Task: estimate the PET-OMAD-S (machine-learned potential) result for ordered Sn1.5Ge0.5C (P3m1).
Answer: volume 19.4 Å³ per atom

Task: estimate the PBE result for ordered Cd0.75Zn0.25S0.5Se0.5 (Cm).
Answer: volume 26.2 Å³ per atom

Q: What does PBE give for PtNiGeSi (Pmc21)?
A: The volume is 14.6 Å³ per atom.

Task: estimate the PET-OMAD-S (machine-learned potential) result for ordered Sn0.75Si0.25C (P-43m).
Answer: volume 14.3 Å³ per atom

Q: What does SevenNet-l3i5 (machine-learned potential) give for HfSO5 (Pnma)?
A: The volume is 16.0 Å³ per atom.

Task: estimate the r2SCAN result for Ba2SrPt3Sb3 (R32).
Answer: volume 29.0 Å³ per atom

Q: What does r2SCAN give for SiGeN2O (P2_1)?
A: The volume is 12.8 Å³ per atom.

Task: estimate the PBEsol result for Zr2PtZn (P4mm).
Answer: volume 18.1 Å³ per atom

Q: What does PBE give for YScAlN3 (Imm2)?
A: The volume is 11.7 Å³ per atom.

Measurements on TaN (P-62m) find a volume of 11.34 Å³/atom (diffraction).
Q: What does LDA give for TaN (P-62m)?
A: The volume is 11.0 Å³ per atom.

Task: estimate the r2SCAN result for SiSn (P63mc).
Answer: volume 27.2 Å³ per atom

Task: estimate the PBEsol result for PbCdS2 (R-3m).
Answer: volume 22.5 Å³ per atom